DFT results

r2SCAN+rVV10 run on B2O2S (space group P1) finished: formation energy = -1.84 eV per atom
r2SCAN run on chalcopyrite SnBeP2, (112) slab (remark: may be polar) finished: surface energy = 1.01 J/m²
PBEsol run on Fe3VTi2 (space group P63/mmc) finished: volume = 12.5 Å³ per atom
HSE06 run on GeS2 (space group P-42c) finished: theoretical band gap = 3.88 eV; vs observed: GeS2 (amorphous): optical gap 3.07 eV (298 K, Tauc gap)
r2SCAN+DMFT at 600 K with no U on the anions and a fixed double counting run on Co3MoN4 (space group P-43m), double counting: fixed, bands: r2scan, kelvin: 600 finished: magnetic ions' share of the states at the poorer edge of the gap by DMFT, taken as 0 if there is no gap or a wide band sets it = 0.00 %
r2SCAN run on In3Ge2 (space group Pm-3m) finished: density = 6.83 g/cm³, energy above competing phases = 273 meV/atom, cohesive energy = 2.72 eV/atom, states at Fermi level = 0.50 per eV per atom
r2SCAN+rVV10 run on LiCdBi (space group Pnma) finished: shear modulus = 10 GPa, Young's modulus = 26 GPa
r2SCAN fit to orders run on TcCaO3 (space group R-3c), transition: Néel finished: mean-field Néel temperature by the fit to orders = 1050 K, Curie-Weiss temperature by the fit to orders = -1340 K, magnon bandwidth by the fit to orders = 184 meV, magnon speed by the fit to orders = 58.5 km/s
r2SCAN run on RhAl2O5 (space group C2/c) finished: volume = 9.4 Å³ per atom
r2SCAN+rVV10 run on lithium tetrabromogallate (space group P21/c) finished: magnetic moment = 0.00 μB per atom
GW (G0W0@r2SCAN) run on cristobalite-type boron phosphate finished: theoretical band gap = 11.26 eV
r2SCAN run on pyrochlore Mn2Y2O7 finished: volume = 11.0 Å³ per atom; vs observed: volume 11.03 Å³/atom (diffraction)